GeSi3 (P3m1), -3% biaxial strain in the (0001) plane; GFN1-xTB (tight binding); strain-induced change in total energy: 24.09 meV/atom; mean in-plane stress σ∥ (positive = tensile): -5.925 GPa
TaAg3 (Pm-3m); GGA-PBE; mass per unit volume: 11.59 g/cc; mean distance to the closest neighbouring atom: 2.945 Å; length of lattice vector a: 4.165 Å; avg. NN distance at the Ag site (12 neighbors): 2.945 Å
Fe (Fm-3m); MACE-MPA-0 (machine-learned potential); B0: 64 GPa; vs observed: Fe (Im-3m): bulk modulus 169.8 GPa (293 K, soft)
PbSnSSe (C2); GGA-PBEsol; mass per unit volume: 6.965 g/cc; mean distance to the closest neighbouring atom: 2.879 Å; length of lattice vector a: 14.51 Å; unit-cell edge length b: 8.393 Å; lattice constant c: 8.381 Å; β (conventional cell): 125.2 deg
W2Sn2S5Se3 (Cm); LDA; mean atomic volume: 21 Å³ per atom
Ga3AsSb2 (I-4m2); PBE0; calculated Eg: 1.3 eV
Pb2HfSnO6 (I4/m); MACE-MPA-0 (machine-learned potential) (remark: without LO-TO splitting); highest-frequency Γ mode without LO–TO splitting: 722 cm⁻¹
MgBi2TiO6 (R-3), biaxial ε∥ = -3%, (0001) plane; GGA-PBEsol; length of lattice vector a: 5.467 Å; lattice constant c: 13.56 Å; mass per unit volume: 8.320 g/cc; mean distance to the closest neighbouring atom: 2.029 Å; shortest Ti–neighbor distance in the first coordination shell: 1.944 Å; longest center-to-vertex distance in the Ti coordination polyhedron: 1.944 Å
PtCuAl2 (P4mm); MACE-MPA-0 (machine-learned potential) (remark: without LO-TO splitting); highest-frequency Γ mode without LO–TO splitting: 311 cm⁻¹
altaite (PbTe); GW (G0W0@PBEsol); calculated direct band gap: 0.972 eV; vs observed: smallest direct gap 0.32 eV (rocksalt, 300 K)
In3GaP4 (Pm); PBEsol+D3(BJ) (remark: doubtful: it includes the strain energy of another functional's geometry); E_form: -0.2 eV per atom
LaMnO3 (Pnma), biaxial ε∥ = +1.6%, (001) plane; GGA-PBEsol; electronic density of states near the Fermi level (within about 0.4 eV): 0.212 states/eV per atom; spin polarization near the Fermi level: 14.09 %; largest atomic spin magnetic moment: 3.206 Bohr magnetons; strain-induced change in total energy: 3.207 meV/atom; mean in-plane stress σ∥ (positive = tensile): 2.914 GPa; vs observed: unstrained LaMnO3 (Pnma): ordered moment 3.7 μB (for Mn)
Li5AlN2Te (P4/mmm); PET-OMat-S (machine-learned potential); E_form: -0.6 eV per atom
BiVSe4 (Cm), under 0.5 GPa; PBE+D3(BJ); length of lattice vector a: 11.74 Å; unit-cell edge length b: 3.539 Å; lattice constant c: 6.731 Å; mass per unit volume: 6.985 g/cc; mean distance to the closest neighbouring atom: 2.549 Å; shortest Bi–neighbor distance in the first coordination shell: 2.878 Å
ZrHfTi2O8 (P-1); CHGNet 0.3.0 (machine-learned potential); mean atomic volume: 12 Å³ per atom
Sb2TaReO8 (I-4); SevenNet-l3i5 (machine-learned potential) (remark: without LO-TO splitting); highest-frequency Γ mode without LO–TO splitting: 939 cm⁻¹
ZnSc2PbO6 (P-6m2); SevenNet-l3i5 (machine-learned potential); mean atomic volume: 13 Å³ per atom
HfTiO4 (R-3m); GGA-PBE; E_form: -3.0 eV per atom; vs observed: HfTiO4 (orthorhombic alpha-PbO2 type, disordered, Pbcn): formation enthalpy -3.513 eV/atom (powder, 298 K, oxide-melt solution calorimetry with tabulated oxide enthalpies)
ScCu2GaO4 (P-3m1), on the lattice of ScCu2InO4; LDA; lowest Γ-point phonon frequency excluding acoustic modes (imaginary reported as negative): 59.68 cm⁻¹
YSc2N3 (C2/m); GGA-PBE; electronic density of states near the Fermi level (within about 0.4 eV): 0.039 states/eV per atom
Cd2GaTaP4 (Pmm2); GGA-PBEsol; B0: 72 GPa
Zr3CN2 (C2/m); GGA-PBEsol; mean atomic volume: 12 Å³ per atom
BaSrMn2O6 (P-6m2), +2.4% uniaxial strain along [1-100], other dimensions held; LDA+U (remark: not the ground state); largest atomic spin magnetic moment: 3.007 Bohr magnetons
B4NP2As (Amm2); GGA-PBE; E_form: -0.1 eV per atom